{"compound": "trigonal Li2SnN2", "space_group": "P-3m1, no. 164", "system": "+1.12% shear strain between [0001] and [1-100]", "method": "DFT-PBE", "calculated min. direct gap [eV]": 2.297}
{"compound": "CdI2-type HfSe2", "system": "+1.5% shear strain between [11-20] and [0001]", "lab value": "unstrained HfSe2 (1T, P-3m1): smallest direct gap 2.02 eV (reflectivity)", "method": "GW (G0W0@PBE)", "calculated min. direct gap [eV]": 2.095}
{"compound": "trigonal KAgBr2", "space_group": "P-3m1, no. 164", "system": "at 2 GPa", "method": "DFT-PBEsol", "calculated min. direct gap [eV]": 2.353}
{"compound": "monoclinic CSi3O8", "space_group": "C2, no. 5", "method": "DFT-HSE06", "calculated min. direct gap [eV]": 7.860}
{"compound": "monoclinic Ga5InN6", "space_group": "P2/m, no. 10", "method": "DFT-r2SCAN", "calculated min. direct gap [eV]": 1.632}
{"compound": "hexagonal PbO", "space_group": "P63mc, no. 186", "lab value": "PbO (P4/nmm): smallest direct gap 2.84 eV (300 K, optical absorption)", "method": "DFT (LDA)", "calculated min. direct gap [eV]": 1.994}
{"compound": "ZnTe", "space_group": "F-43m", "system": "+3% uniaxial strain along [110]", "lab value": "unstrained ZnTe (F-43m): band gap 2.26 eV", "method": "GW (G0W0@PBE)", "calculated min. direct gap [eV]": 1.587}
{"compound": "Al2PAs", "space_group": "P3m1", "system": "+2.4% biaxial strain in the (0001) plane", "method": "GW (G0W0@LDA)", "calculated min. direct gap [eV]": 1.949}
{"compound": "4H-SiC", "space_group": "P63mc", "system": "-3% uniaxial strain along [0001]", "lab value": "unstrained SiC (3C, F-43m): smallest direct gap 6.0 eV (298 K)", "method": "GW (G0W0@PBE)", "calculated min. direct gap [eV]": 4.323}
{"compound": "ScGe2SbTe5", "space_group": "P3m1", "method": "GW (G0W0@PBE)", "calculated min. direct gap [eV]": 0.582}
{"compound": "monoclinic In2O3", "space_group": "C2/m, no. 12", "lab value": "In2O3 (cubic, Ia-3): band gap 2.8 eV", "method": "DFT-PBEsol", "calculated min. direct gap [eV]": 0.667}
{"compound": "monoclinic YScSi2O7", "space_group": "C2, no. 5", "method": "DFT-PBE", "calculated min. direct gap [eV]": 4.851}
{"compound": "Sn2Ge2P2IBr", "system": "sheet, -1.5% biaxial strain in its plane", "method": "DFT-PBE", "calculated min. direct gap [eV]": 1.017}
{"compound": "trigonal ordered Ga0.75Al0.25N", "space_group": "P3m1, no. 156", "system": "+1.2% biaxial strain in the (10-10) plane", "lab value": "Ga0.75Al0.25N (alloy, P63mc): band gap 3.95 eV (film, 106 nm, 300 K, spectroscopic ellipsometry)", "method": "DFT-r2SCAN", "calculated min. direct gap [eV]": 2.578}
{"compound": "monoclinic GeSi2O6", "space_group": "C2, no. 5", "method": "HSEsol", "calculated min. direct gap [eV]": 6.575}
{"compound": "Th2N2BrCl", "space_group": "P21/m", "system": "-1.5% biaxial strain in the (001) plane", "method": "PBE0", "calculated min. direct gap [eV]": 4.520}
{"compound": "monoclinic ordered SnSe1.25S0.75", "space_group": "Cm, no. 8", "system": "+0.5% uniaxial strain along [100]", "method": "HSE06@PBE", "calculated min. direct gap [eV]": 1.039}
{"compound": "trigonal Cu2InGaO4", "space_group": "P-3m1, no. 164", "system": "+1.2% biaxial strain in the (0001) plane", "method": "DFT-HSE06", "calculated min. direct gap [eV]": 2.713}
{"compound": "TiSiC2", "space_group": "P3m1", "system": "on the lattice of TaSiC2", "method": "DFT-PBEsol", "calculated min. direct gap [eV]": 1.135}
{"compound": "Hf2ZrSnO8", "space_group": "Cmmm", "system": "at 3 GPa", "method": "HSE06@PBE", "calculated min. direct gap [eV]": 4.619}
{"compound": "cubic BaPbZrSnO6", "space_group": "F-43m, no. 216", "method": "PBE0", "calculated min. direct gap [eV]": 5.191}
{"compound": "orthorhombic BaSrTi2O6", "space_group": "Pmm2, no. 25", "lab value": "BaSrTi2O6 (alloy, Pm-3m): smallest direct gap 3.96 eV (film, optical transmittance)", "method": "DFT-r2SCAN", "calculated min. direct gap [eV]": 2.616}
{"compound": "fluorite ZrO2", "system": "at 3 GPa", "lab value": "ZrO2 (monoclinic, P21/c) at ambient pressure: smallest direct gap 5.3 eV (electron energy loss spectroscopy)", "method": "GW (G0W0@LDA)", "calculated min. direct gap [eV]": 5.415}
{"compound": "monoclinic In5Al2GaSe8", "space_group": "C2, no. 5", "system": "on the lattice of In5Al2GaTe8", "method": "PBE0", "calculated min. direct gap [eV]": 1.815}
{"compound": "monoclinic Cu2In2S3Se", "space_group": "C2, no. 5", "system": "-0.5% uniaxial strain along [010]", "lab value": "CuInS1.5Se0.5 (alloy, I-42d): band gap 1.3 eV (film, spray pyrolysis)", "method": "r2SCANh+D4", "calculated min. direct gap [eV]": 0.946}
{"compound": "orthorhombic CdZnBr2I2", "space_group": "Pmm2, no. 25", "method": "GW (G0W0@LDA)", "calculated min. direct gap [eV]": 3.526}
{"compound": "orthorhombic Ca2SnO4", "space_group": "Pbam, no. 55", "system": "+1.2% shear strain between [100] and [010]", "lab value": "unstrained Ca2SnO4 (Pbam): band gap 5.05 eV", "method": "DFT-PBE", "calculated min. direct gap [eV]": 2.505}
{"compound": "monoclinic InGa5P3As3", "space_group": "Pm, no. 6", "system": "-4.5% uniaxial strain along [100], other dimensions held", "method": "HSE06@PBE", "calculated min. direct gap [eV]": 1.659}
{"compound": "trigonal ordered Ge0.5Si0.5O2", "space_group": "P-3m1, no. 164", "method": "HSE06@PBE", "calculated min. direct gap [eV]": 5.617}
{"compound": "Cd3STe2", "space_group": "I-4m2", "system": "+2% biaxial strain in the (100) plane, other dimensions held", "method": "WC", "calculated min. direct gap [eV]": 0.240}
{"compound": "monoclinic Sr3Si2As4", "space_group": "C2/c, no. 15", "method": "DFT-PBEsol", "calculated min. direct gap [eV]": 0.779}
{"compound": "AlCl3", "space_group": "C2/m", "method": "GW (G0W0@PBE)", "calculated min. direct gap [eV]": 7.968}